With GGA-PBEsol, we obtain for Sr2Cu2Cl (P-6m2) a phonon-limited resistivity at 300 K along the best direction of 11.63 μΩ cm, a ratio of the highest to the lowest resistivity by direction of 199.90, a phonon-limited resistivity at 77 K by Ziman's formula of 3.41 μΩ cm, a rise of the phonon-limited resistivity with temperature at 300 K of 0.35 % per K, a Drude lifetime of the electrons at 300 K of 18.0 fs and a plasma energy in PBEsol of 3.95 eV. With r²SCAN, we obtain for AgTaO3 (#167) (remark: without LO-TO splitting) a highest zone-center phonon frequency of 927 cm⁻¹. Calculations on anticotunnite Rb2S with r2SCAN+rVV10 yield a formation energy of -1.2 eV per atom. Measurements on Rb2S (Fm-3m) find a formation enthalpy of -362 kJ/mol (298 K, thermochemical tables). Calculations on Ca2Cu2I (#187) with r2SCAN+rVV10, from the optical spectrum yield a plasma energy of the free electrons of 4.08 eV. Calculations on LiHSe (Ama2) with r²SCAN yield a mean electron effective mass of 0.47 electron masses. With r²SCAN, we obtain for TbTl9 (Cmmm) a formation energy of -0.1 eV per atom. Calculations on Nb2Sb3S5 (#187) with vdW-DF-cx yield a volume of 21 Å³ per atom. With r²SCAN, we obtain for Lu2PdPt (#225) a width of the hyperbolic range of photon energy of 0.00 eV, a chroma C* of 18, a lightness L* of 77, a redness a* of 7, a yellowness b* of 17 and a least plasma energy over polarisations of 6.47 eV. Calculations on ScAlNb2N4 (#164) with r2SCAN+rVV10 yield a volume of 10 Å³ per atom. With r2SCAN+rVV10, we obtain for kieserite-type ZnSeO4·H2O a volume of 10 Å³ per atom. Calculations on Hg6CdSb (#139) with r²SCAN yield a density of 11.02 g/cm³, a cohesive energy of 0.76 eV/atom and a states at Fermi level of 0.446 per eV per atom. Calculations on CaCu2Si (#194) with r²SCAN yield a net magnetic moment of 0.0 μB per atom.